At the rev-vdW-DF2 level, a 2D sheet of Sn2SbS2I3 (Cmc2_1) (number of layers: 1) shows a computed minimum vertical band gap of 1.207 eV. In the lab, bulk Sn2SbS2I3 (Cmcm) shows a band gap of 1.5 eV (photoconductivity).

According to r2SCAN, SnPtS4 (C2/m) has an electron effective mass m* of 0.44 m_e.

At the PBEsol level, the (100) surface plane of LaNiBN (P4/nmm) (film 5.6 angstroms in thickness) shows a computed energy band gap of 0.0 eV. Experiment gives bulk LaNiBN (P4/nmm) a band gap of 0 eV (a metal, no gap).

According to PBEsol, the (010) surface plane of RbAlO2 (rubidium aluminate) (Pna2_1) (film 11.9 angstroms in thickness) has an electron affinity χ of 1.8 eV.

At the PBE level, the (100) surface plane of Ru2GaP (P2_1) (film 14.3 angstroms in thickness) shows a nearest-neighbor distance averaged over all atoms of 2.343 Å, a height difference between the highest and lowest nuclei in the film of 13.54 Å and a shortest interatomic distance d_min of 2.246 Å.

According to PET-OMat-S (machine-learned potential), a neutral Sn vacancy in SnSi4C5 (R3m) (40-atom cell, from the pure elements) has a defect formation energy of 3.8 eV.

According to LDA, the (001) surface plane of B1 gadolinium nitride (film 4.9 angstroms in thickness) has a nearest-neighbor distance averaged over all atoms of 2.226 Å, a height difference between the highest and lowest nuclei in the film of 2.358 Å and a shortest interatomic distance d_min of 2.226 Å.

According to PBE, neutral v_In in MgInAlO4 (R3m) (28-atom supercell) has a mean outward relaxation of the nearest neighbours around the defect of 0.224 Å and a maximum host-atom displacement Δr_max of 0.354 Å.

At the PBEsol+D3(BJ) level, Si_Bi in a sheet of BiSbTe3 (Si doping level: 25%) (remark: doubtful: the moment doesn't fit the electron count, so bands are partly filled on this k-mesh) shows a total magnetic moment per cell of 0.730 Bohr magnetons and a maximum atom-resolved spin moment of 0.089 Bohr magnetons.

At the PET-OMAD-S+D3(BJ) (machine-learned potential) level, Ga4PAs3 (Cm) shows an average volume per atom of 21 Å³/atom.

At the PBE level, HfGeSi4N8 (I-4) shows an electron effective mass m* of 0.51 m_e.

At the HSE06@PBE level, the (11-20) surface plane of ordered Mg0.5Zn0.5Se (P3m1) (film 8.2 angstroms in thickness) shows an electron affinity χ of 3.3 eV.

According to RPBE, the (010) surface plane of Ga3P2As (Imm2) (film 5.9 angstroms in thickness) (remark: doubtful: it includes the strain energy of another functional's geometry) has a surface energy per unit area of 0.6 J/m^2.

According to PBE0@PBE, the (100) surface of MgZn4S5 (I-4) (4.3 Å film) has a computed energy band gap of 4.0 eV.

According to PBE, neutral v_O (3-fold site) in ordered Ba0.5Ca0.5TiO3 (Amm2) (30-atom supercell) (remark: doubtful: the moment doesn't fit the electron count, so bands are partly filled on this k-mesh) has a total magnetic moment per cell of 1.718 Bohr magnetons and a maximum atom-resolved spin moment of 0.348 Bohr magnetons.

At the r2SCAN level, the (100) surface plane of VWN2 (Imm2) (film 8.5 angstroms in thickness) (remark: doubtful: it includes the strain energy of another functional's geometry) shows a surface energy per unit area of 2.8 J/m^2.